Calculated properties

According to r2SCAN meta-GGA, RaLu₂F₈ in C2/m has a G of 43.4 GPa, a Young's modulus of 113 GPa, a Poisson ratio of 0.30, a D_calc of 7.90 g/cm³, a bulk modulus of 94.9 GPa and a universal anisotropy index A^U of 0.99.

Experiment gives CdAl2Se4 (Fd-3m) a density of 5.13 g/cm³ (spinel, metastable high-pressure phase, X-ray density). Experiment gives CdAl2Se4 (defect chalcopyrite, I-4) a bulk modulus of 52.1 GPa (second-order Birch-Murnaghan fit, high-pressure X-ray diffraction). According to r2SCAN meta-GGA, cadmium aluminum selenide in Fd-3m has a G of 28.8 GPa, a Young's modulus of 76.1 GPa, a Poisson ratio of 0.32, a D_calc of 4.99 g/cm³, a bulk modulus of 71.3 GPa and a universal anisotropy index A^U of 2.0.

At the r2SCAN meta-GGA level, PrRh₂B₂C in I4/mmm shows a G of 67.0 GPa, a Young's modulus of 181 GPa, a Poisson ratio of 0.35, a D_calc of 8.24 g/cm³, a bulk modulus of 204 GPa and a universal anisotropy index A^U of 1.2.

At the r2SCAN+rVV10 level, C₂H₅CuO₄P in P2₁/c shows a G of 11.4 GPa, a Young's modulus of 29.4 GPa, a Poisson ratio of 0.29, a D_calc of 2.39 g/cm³, a bulk modulus of 21.4 GPa and a universal anisotropy index A^U of 2.5.

At the r2SCAN meta-GGA level, Y3Mg3Rh2Pt in P-62m shows a G of 30.4 GPa, a Young's modulus of 81.6 GPa, a Poisson ratio of 0.34, a D_calc of 6.58 g/cm³, a bulk modulus of 87.0 GPa and a universal anisotropy index A^U of 0.52.

According to r2SCAN meta-GGA, BiTeO₄ in Cc has a G of 39.9 GPa, a Young's modulus of 103 GPa, a Poisson ratio of 0.29, a D_calc of 7.90 g/cm³, a bulk modulus of 78.1 GPa and a universal anisotropy index A^U of 0.60.

Measurements on UNi2Al3 (P6/mmm) find a bulk modulus of 150 GPa (powder, 295 K, synchrotron XRD in diamond anvil cell). According to r2SCAN meta-GGA, UNi₂Al₃ in P6/mmm has a G of 90.5 GPa, a Young's modulus of 219 GPa, a Poisson ratio of 0.21, a D_calc of 7.71 g/cm³, a bulk modulus of 126 GPa and a universal anisotropy index A^U of 0.04.

According to r2SCAN meta-GGA, Mo5N6 in P63/mcm has a G of 220 GPa, a Young's modulus of 538 GPa, a Poisson ratio of 0.22, a D_calc of 8.17 g/cm³, a bulk modulus of 323 GPa and a universal anisotropy index A^U of 0.09.